{"formula": "monoclinic ordered Zr0.25Ti0.75O2", "sg": "C2/m, no. 12", "case": "+2% (001) biaxial strain", "xc": "optB86b-vdW", "calculated electronic band gap [eV]": 1.92}
{"formula": "monoclinic Zn4S3O", "sg": "Cm, no. 8", "xc": "HSE06@PBE", "calculated electronic band gap [eV]": 1.88}
{"formula": "tiemannite (mercury selenide)", "case": "+1.5% (001) biaxial strain", "xc": "GGA-PBE", "calculated electronic band gap [eV]": 0.00, "experiment": "unstrained HgSe (F-43m): band gap = 0.0 eV (zero-gap material)"}
{"formula": "rhombohedral RbO3Cl", "sg": "R3m, no. 160", "case": "in the unit cell of RbO3Br", "xc": "HSE06@PBE", "calculated electronic band gap [eV]": 7.05}
{"formula": "wurtzite indium phosphide", "sg": "P63mc, no. 186", "case": "+1% (0001) biaxial strain", "xc": "PBE+D3(BJ)", "calculated electronic band gap [eV]": 0.64, "experiment": "InP (P63mc): band gap = 1.42 eV (nanostructure, 300 K, photoluminescence)"}
{"formula": "Zr5Nb", "sg": "Pmmm", "xc": "optB88-vdW", "calculated electronic band gap [eV]": 0.00}
{"formula": "orthorhombic HfTaW2Si4", "sg": "Pmmm, no. 47", "xc": "LDA+SOC", "calculated electronic band gap [eV]": 0.00}
{"formula": "HfTiSnSiO8", "sg": "Pmmm", "xc": "PBE+U", "calculated electronic band gap [eV]": 1.75}
{"formula": "trigonal CoZnO2", "sg": "P3m1, no. 156", "xc": "GGA-PBE", "calculated electronic band gap [eV]": 0.00}
{"formula": "gallium nitride", "xc": "GW (G0W0@PBE)", "calculated electronic band gap [eV]": 2.91, "experiment": "band gap = 3.45 eV (hexagonal)"}
{"formula": "MnP-type tungsten phosphide", "case": "+2.25% (001) biaxial strain", "xc": "MS2", "calculated electronic band gap [eV]": 0.00, "experiment": "unstrained WP (B31, Pnma): band gap = 0 eV (a metal, no gap)"}
{"formula": "orthorhombic SrBi", "sg": "Cmcm, no. 63", "case": "pressurized to 6 GPa", "xc": "GGA-PBE", "calculated electronic band gap [eV]": 0.00}
{"formula": "Ta3NbC4", "sg": "C2/c", "xc": "GGA-PBE", "calculated electronic band gap [eV]": 0.00}
{"formula": "hexagonal barium sulfide", "sg": "P63/mmc, no. 194", "case": "initialized in the wurtzite phase", "xc": "GW (G0W0@PBE)", "calculated electronic band gap [eV]": 3.95, "experiment": "BaS (NaCl type, Fm-3m): band gap = 3.81 eV (single crystal, 2 K, indirect, X conduction band to Gamma valence band)"}
{"formula": "trigonal GaAl2B3N6", "sg": "P3m1, no. 156", "xc": "HSEsol", "calculated electronic band gap [eV]": 4.83}
{"formula": "tetragonal ordered Sr0.5Ba0.5HfO3", "sg": "P4/mmm, no. 123", "case": "uniaxial [110] strain of -1.5%", "xc": "r²SCAN", "calculated electronic band gap [eV]": 4.21}
{"formula": "orthorhombic dicobalt germanide", "sg": "Pnma, no. 62", "case": "uniaxial [100] strain of -2.25%", "xc": "GGA-PBE", "calculated electronic band gap [eV]": 0.00, "experiment": "unstrained Co2Ge (hexagonal, P63/mmc): band gap = 0 eV (metallic, no gap)"}
{"formula": "tetragonal Pt6GaPb", "sg": "P4/mmm, no. 123", "case": "+0.5% (100) biaxial strain", "xc": "GGA-PBE", "calculated electronic band gap [eV]": 0.00}
{"formula": "ZrO2", "sg": "P42/nmc", "xc": "PBE0@PBE", "calculated electronic band gap [eV]": 6.81, "experiment": "band gap = 5.8 eV (tetragonal)"}
{"formula": "rhombohedral Li5As", "sg": "R32, no. 155", "xc": "revPBE", "calculated electronic band gap [eV]": 0.00}
{"formula": "hexagonal antimony triiodide", "sg": "P63, no. 173", "case": "uniaxial [11-20] strain of -3.6%", "xc": "GLLB-SC", "calculated electronic band gap [eV]": 2.53, "experiment": "unstrained SbI3 (R-3): band gap = 2.2 eV"}
{"formula": "cubic Nb3Au", "sg": "Pm-3n, no. 223", "case": "uniaxial [110] strain of +4.5%", "xc": "GGA-PBEsol", "calculated electronic band gap [eV]": 0.00, "experiment": "unstrained Nb3Au (Pm-3n): band gap = 0 eV (a metal, no gap)"}
{"formula": "monoclinic ordered Sn0.75Ge0.25Se", "sg": "Pm, no. 6", "xc": "HSE06@PBE", "calculated electronic band gap [eV]": 0.91}
{"formula": "rhombohedral Ag2Cu2Al", "sg": "R3m, no. 160", "xc": "LDA", "calculated electronic band gap [eV]": 0.00}